HfPtSe4 (P2/m), at 6 GPa
functional: PET-OMAD-S+D3(BJ) (machine-learned potential)
V/N: 18.9 Å³/atom

molybdenum ditelluride, nanosheet, +4.8% uniaxial strain along a shortest lattice vector, other dimensions held
functional: MACE-MPA-0 (machine-learned potential)
lowest zone-centre optic mode frequency (negative when imaginary): 107.3 1/cm

NaCl-type terbium nitride, -1.6% uniaxial strain along [111]
functional: GGA-PBEsol
theoretical bandgap energy: 0.00 eV

IGZO (R3m), +1% biaxial strain in the (0001) plane
functional: HSEsol
theoretical minimum direct energy gap: 2.868 eV
expt.: unstrained InGaZnO4 (R-3m): band gap 3.5 eV (single crystal)

HfNb2Mo3N6 (P3m1)
functional: GGA-PBEsol
a-axis lattice constant: 2.951 Å
c-axis lattice parameter: 16.34 Å
density: 9.918 g/cm^3
mean nearest-neighbour (NN) spacing: 2.158 Å

BaSc2SnO6 (R32)
functional: PBE+U+D3(BJ)-ATM
remark: doubtful
hole eff. mass (directional harmonic avg.): 1.927 m0

manganese phosphorus triselenide (R-3)
functional: rev-vdW-DF2
maximum atom-resolved spin moment: 4.119 μB
expt.: ordered moment 4.67 μB (for Mn, give or take 0.15, at 15 K, by neutron total scattering, on a powder)

Ge2Ga2O5 (P-3m1)
functional: LDA
CBM effective mass: 0.94 m0

Au5HCl4 (I4/mmm)
functional: PBE+D3(BJ)
V/N: 23.8 Å³/atom

ordered Sn0.625Si0.375 (P1), -1.6% biaxial strain in the (001) plane
functional: GGA-PBEsol
density of states within about 0.2 eV of the Fermi energy: 0.291 states/eV per atom
total energy per atom referenced to zero strain: 4.004 meV atom⁻¹
mean in-plane stress (negative in compression): -1.583 GPa

yttrium platinum bismuthide (F-43m)
functional: GGA-PBEsol
longitudinal acoustic velocity (polycrystalline average): 3.788 km s⁻¹
aggregate shear-wave velocity V_S: 2.027 km s⁻¹
elastic Debye temperature θ_D: 232.0 K
expt.: Debye temperature 222 K (single crystal, calorimetric, relaxation calorimetry)

lead(II) fluoride (Fm-3m), +3% biaxial strain in the (111) plane, other dimensions held
functional: GGA-PBEsol
total energy per atom referenced to zero strain: 14.41 meV atom⁻¹
mean in-plane stress (negative in compression): 4.310 GPa